DFT results

[DFT (LDA)] B35 iron germanide: near-Fermi-level density of states (DOS, window half-width ≈ 0.2 eV) = 0.839 states/eV per atom, DOS spin polarization near E_F = -62.40 %, largest local magnetic moment (spin contribution) = 1.199 μB; vs measured: ordered moment 1.7 μB (for Fe, roughly)
[DFT (LDA)] V2S3Se, freestanding sheet, under an in-plane biaxial strain of +4%: near-Fermi-level density of states (DOS, window half-width ≈ 0.2 eV) = 0.693 states/eV per atom, DOS spin polarization near E_F = -48.54 %, largest local magnetic moment (spin contribution) = 0.636 μB
[DFT (r2SCAN)] TiNbRu2 [P4/mmm]: near-Fermi-level density of states (DOS, window half-width ≈ 0.2 eV) = 0.698 states/eV per atom, Fermi-surface average of v_F = 3.676 10⁵ m/s
[DFT (PBEsol)] TiPtIr2Si4 [Pm]: near-Fermi-level density of states (DOS, window half-width ≈ 0.2 eV) = 0.428 states/eV per atom
[DFT (PBEsol)] Pt3Pb2TeS [R3m], (0001) biaxial strain, ε = +0.75% (remark: doubtful): near-Fermi-level density of states (DOS, window half-width ≈ 0.2 eV) = 0.277 states/eV per atom
[DFT (PBE)] SrCuNiAs2 [I-4m2], +2.25% (110) biaxial strain, out-of-plane dimension fixed: near-Fermi-level density of states (DOS, window half-width ≈ 0.2 eV) = 0.500 states/eV per atom
[DFT (PBE)] V3NbC4 [Cmmm]: near-Fermi-level density of states (DOS, window half-width ≈ 0.2 eV) = 0.506 states/eV per atom
[DFT (PBE)] NiCu2Al [Cmmm]: near-Fermi-level density of states (DOS, window half-width ≈ 0.2 eV) = 0.516 states/eV per atom, Fermi-surface average of v_F = 4.715 10⁵ m/s
[DFT (PBE)] NaLiTe2 [P63/mmc], +1.5% biaxial strain in the (0001) plane: near-Fermi-level density of states (DOS, window half-width ≈ 0.2 eV) = 0.072 states/eV per atom, elastic strain energy = 2.043 meV atom⁻¹, ⟨σ_∥⟩ (tension positive) = 0.737 GPa
[RPBE] BaSrZrNbO6 [F-43m], +1.6% (110) biaxial strain, out-of-plane dimension fixed: near-Fermi-level density of states (DOS, window half-width ≈ 0.2 eV) = 0.217 states/eV per atom
[DFT (r2SCAN)] Mg2Co3Ni3C2 [P-4m2]: near-Fermi-level density of states (DOS, window half-width ≈ 0.2 eV) = 0.592 states/eV per atom, relative energy E_rel (reference: Pmmm ordering) = 13.34 meV atom⁻¹
[DFT (PBEsol)] CaCu5-type LaCo5, at 6 gigapascals: near-Fermi-level density of states (DOS, window half-width ≈ 0.2 eV) = 1.535 states/eV per atom, DOS spin polarization near E_F = -75.93 %, largest local magnetic moment (spin contribution) = 1.397 μB; vs measured: LaCo5 (P6/mmm) at ambient pressure: ordered moment 1.6 μB (for Co, 293 K, time-of-flight neutron powder diffraction)